First-principles data

Within DFT-r2SCAN, a (001) slab of orthorhombic Ca2CdO3 (Immm, #71) (5.0 Å thin film) is found to have an IP of 3.0 eV.

A neutral Ga-on-Sb antisite (site 1 of 2) in triclinic Ga2PSb (P1, #1) (32-atom cell, μi = μi(pure element)) was studied in r2SCAN+SOC (remark: doubtful: it includes the strain energy of another functional's geometry), where its formation energy equals 1.3 eV.

monoclinic Sc2AlN3 (P21/m, #11) was studied in r2SCAN+D3(BJ), where its cell volume per atom equals 10 Å³/atom.

A (101) film of Ti2Ni (about 14 Å thick ({310} on the underlying cubic axes)) was studied in vdW-DF3-opt2, where its electronic density of states near the Fermi level (within about 0.2 eV) equals 0.974 states/eV per atom.

A neutral Ti-on-Al antisite (next to 8 Al and 4 Ti) in tetragonal Ti4Al5 (I4/mmm, #139) (Al-rich limit, 27-atom supercell) was studied in r2SCAN+rVV10, where its formation energy equals 1.8 eV.

Within DFT-r2SCAN, a neutral vacant B site in tetragonal V5GaB2 (I4/mcm, #140) (32 atoms per supercell) is found to have a maximum displacement of a host atom from its unrelaxed position of 0.218 Å.

Vanadium incorporated on the Ta sublattice in tetragonal TaO2 (tantalum dioxide) (I41/a, #88) (site fraction 1/8) was studied in r2SCAN+rVV10 (remark: doubtful: the moment doesn't fit the electron count, so bands are partly filled on this k-mesh), where its net spin magnetic moment per cell equals 2.907 μ_B and its largest local magnetic moment (spin contribution) equals 2.163 μ_B.

Hf incorporated on the Sn sublattice in tetragonal Sr2SnO4 (strontium orthostannate) (P42/ncm, #138) (site fraction 1/4) was studied in r2SCAN+rVV10, where its calculated maximum gap around the Fermi energy equals 3.876 eV and its calculated highest occupied to lowest unoccupied eigenvalue gap equals 3.876 eV. In the lab, undoped Sr2SnO4 (Cmce) shows an optical gap of 4.6 eV (roughly, at an unstated temperature, by optical absorption).

A (100) slab of tetragonal ZrTiO4 (zirconium titanate) (P-421m, #113) (7.1 Å thin film) was studied in EV93, where its E_vac − E_CBM equals 4.2 eV.

A (100) slab of orthorhombic Rb2CuTaS4 (Fddd, #70) (6.9 Å thin film) was studied in rev-vdW-DF2 (remark: doubtful: it includes the strain energy of another functional's geometry), where its surface formation energy equals 1.1 J/m².

BaLaMnNbO6 (P1) was studied in DFT-HSE06 (remark: not the ground state), where its calculated maximum gap around the Fermi energy equals 3.095 eV, its calculated highest occupied to lowest unoccupied eigenvalue gap equals 3.095 eV and its largest local magnetic moment (spin contribution) equals 4.394 μ_B.

Within r2SCAN+SOC, the (110) surface of BaMgH4 (Cmcm) (7.9 Å film) is found to have an E_vac − E_CBM of 0.8 eV.

Y2ScGe2 (P4/mbm) was studied in DFT-HSE06, where its electronic density of states near the Fermi level (within about 0.2 eV) equals 0.570 states/eV per atom.

A (110) slab of cubic Rh2NiAl (Fm-3m, #225) (8.3 Å thin film) was studied in DFT-PBEsol, where its surface formation energy equals 2.2 J/m².

Within DFT-HSE06, a (11-20) slab of trigonal HfNbInC (P-3m1, #164) (6.4 Å thin film) is found to have a calculated Eg of 0.0 eV.

Within LDA (VWN), Nb incorporated on the Si sublattice in 1T-silicon ditelluride (site fraction 1/18) (remark: doubtful) is found to have an electronic density of states near the Fermi level (within about 0.4 eV) of 0.455 states/eV per atom.

hexagonal SmPdZn (P-62m, #189) was studied in BEEF-vdW, where its cell volume per atom equals 22 Å³/atom.

Within MEAM (force field), rhombohedral Co3Ni (R-3m, #166) is found to have a cell volume per atom of 11 Å³/atom.

A (11-20) slab of rhombohedral IrF3 (iridium trifluoride) (R-3c, #167) (7.4 Å thin film) was studied in DFT-PBEsol, where its surface formation energy equals 1.2 J/m².

monoclinic Co4P4TeSe3 (Pc, #7) was studied in DFT-HSE06, where its Debye temperature ΘD from the average sound velocity equals 543.0 K.

A (110) slab of cubic ScIrBi (F-43m, #216) (11.3 Å thin film) was studied in DFT-r2SCAN, where its avg. NN distance rNN equals 2.685 Å, its vertical distance between the film's topmost and bottommost nuclei equals 9.423 Å and its minimum interatomic distance equals 2.549 Å.

Within DFT-HSE06, a two-dimensional crystal of GeO (germanium monoxide) is found to have an IP of 6.3 eV.

Within DFT-HSE06, Li incorporated on the Zn sublattice (4-fold site) in orthorhombic Zn2VO4 (Imma, #74) (site fraction 1/8) is found to have a substitution energy of 0.3 eV.

Within WC, the (110) surface of Cs2TaF2Br4 (C2/m) (18.3 Å film) (remark: doubtful: it includes the strain energy of another functional's geometry) is found to have a surface formation energy of 0.1 J/m².